Compound & Symmetry & System & Method & Remark & Result & expt. \\
\hline
Rb2SrSn2S4 & C2/m & +2% biaxial strain in the (001) plane & WC & - & computed band gap 0.88 eV & - \\
Mg₃Cd₃S₄Se₂ & P3m1, #156 & - & PET-OMAD-S (machine-learned potential) & - & lowest zone-centre optic mode frequency (negative when imaginary) 24.02 1/cm & - \\
Ti₃Nb₄N₇ & R3̄m, #166 & 6 GPa & PET-OMat-S (machine-learned potential) & - & mean atomic volume 10.2 Å^3/atom & - \\
Bi₂Sb₂Se₃Te₃ & R3m, #160 & R3m ordering, 20% unlike pairs & rev-vdW-DF2 & - & mean atomic volume 30.7 Å^3/atom & - \\
Mn₂FeAl₂B₂ & Cmmm, #65 & - & PBEsol & - & mass density 5.940 g/cm3; avg. NN distance rNN 2.104 Å; a-axis lattice constant 2.865 Å; lattice parameter b 16.55 Å; lattice parameter c 2.847 Å; ⟨d⟩ from the Fe site to its 8 NNs 2.429 Å & - \\
LuScGe₂O₇ & C2, #5 & - & HSE06 & doubtful: it includes the strain energy of another functional's geometry & heat of formation -2.74 eV per atom & - \\
MnFe₅PtNi & Amm2, #38 & - & r2SCAN & - & DOS within ~0.2 eV of EF 0.476 states/eV per atom; spin polarisation in the vicinity of the Fermi level -41.02 %; maximum atom-resolved spin moment 3.452 Bohr magnetons & - \\
EuSrTi₂O₆ & I4̄2m, #121 & ε_biax = +1.5% in the (001) plane & LDA & - & DOS within ~0.2 eV of EF 1.038 states/eV per atom; spin polarisation in the vicinity of the Fermi level 87.54 %; maximum atom-resolved spin moment 6.531 Bohr magnetons & - \\
In2AlPAs2 & Pm & on the lattice of In2GaPAs2 & PBEsol & - & direction-averaged hole mass mh (harmonic mean) 0.090 mₑ; median ħω of optical transitions 3.748 eV & - \\
SiSeO & P31 & - & r2SCAN & - & CBM effective mass 0.48 mₑ & - \\
HfRhP & Pnma & - & PET-OMat-S (machine-learned potential) & without LO-TO splitting & highest optical phonon frequency at Γ 363 1/cm & - \\
NbCoNiAl & F-43m & - & PBEsol+SOC & doubtful & maximum atom-resolved spin moment 0.333 Bohr magnetons & - \\
InAlTeSe₂ & Cm, #8 & - & rVV10 & doubtful: the gap is so narrow that the bands may be inverted & direction-averaged hole mass mh (harmonic mean) 0.594 mₑ & - \\
Ag5Pd3Al & Imm2 & +2.4% biaxial strain in the (010) plane & OFR2 & - & DOS within ~0.2 eV of EF 0.308 states/eV per atom & - \\
IrCo₂ & Fd3̄m, #227 & - & MACE-MPA-0 (machine-learned potential) & without LO-TO splitting & highest optical phonon frequency at Γ 349 1/cm & - \\
PtCo₃Pd & Imm2, #44 & - & MACE-MPA-0 (machine-learned potential) & - & bulk elastic modulus 203 GPa & - \\
TaHf₇N₄ & P3m1, #156 & ε_biax = -1.6% in the (0001) plane & PBEsol & - & DOS within ~0.4 eV of EF 0.590 states/eV per atom; elastic strain energy 10.21 meV per atom; mean in-plane normal stress in the tension-positive convention -7.018 GPa & - \\
HfZr2S5Te & P1 & - & HSE06+D3 & - & computed band gap 1.38 eV & - \\
Zr₆WPd & I4/mmm, #139 & - & PBEsol & - & bulk elastic modulus 119 GPa & - \\
SrPtBr₆ & R3̄, #148 & - & AM05 & - & lowest zone-centre optic mode frequency (negative when imaginary) 53.26 1/cm & - \\
CsKNa₂Te₂ & P2₁/m, #11 & - & HSE06 & - & computed band gap 2.75 eV & - \\
Al₅SiS₄ & I4/m, #87 & 8 GPa & PBEsol & - & a-axis lattice constant 7.894 Å; lattice parameter c 4.970 Å; mass density 3.123 g/cm3; avg. NN distance rNN 2.463 Å; shortest Al nearest-neighbour distance 2.456 Å; distance from Al to its farthest first-shell neighbor 2.548 Å & - \\
Lu₃Co₂Zn & P4/mmm, #123 & - & HSE06 & doubtful & polycrystalline shear modulus in the Voigt-Reuss-Hill approximation 50.41 GPa; aggregate Young's modulus Y (VRH) 121.6 GPa; elastic constant C11 135.8 GPa; elastic constant C12 28.73 GPa; elastic constant C13 43.88 GPa; elastic constant C33 115.1 GPa & - \\
LaAlTiO₅ & C2/c, #15 & ε_biax = -1.5% in the (001) plane & PBEsol & doubtful & CBM effective mass 3.17 mₑ & - \\
Au₈Bi₂Sb & C2/m, #12 & - & MS1 & - & DOS within ~0.4 eV of EF 0.377 states/eV per atom & - \\
NaCrTe₂ & P3̄m1, #164 & - & HSE06 & - & magnetic moment per atom 0.75 μB/atom & saturation moment per atom = 0.65 μB (single crystal, in a saturating field, 2 K, SQUID magnetometry) \\
WNi4 & I4/m & +3% biaxial strain in the (110) plane & OFR2 & - & computed band gap 0.00 eV & - \\
AgSbS₂ & Pnma, #62 & 3 GPa & PBEsol & - & mean atomic volume 21.3 Å^3/atom & AgSbS2 (C2/c) at ambient pressure: volume = 23.17 Å³/atom (diffraction) \\
TiLi & P4/nmm & - & PBEsol & - & mean atomic volume 18.0 Å^3/atom & - \\
MnNi₆Zn & P6̄m2, #187 & -3.6% [11̄00] uniaxial strain, lateral dimensions fixed & r2SCAN & - & avg. NN distance rNN 2.426 Å; shortest Ni nearest-neighbour distance 2.408 Å; distance from Ni to its farthest first-shell neighbor 2.583 Å & - \\
C₁₂H₃₀I₄N₂ & C2/m, #12 & 3 GPa & WC & doubtful & direction-averaged hole mass mh (harmonic mean) 2.825 mₑ & - \\
Nb₄Re & I4/m, #87 & - & PET-OMat-S (machine-learned potential) & - & bulk elastic modulus 202 GPa & - \\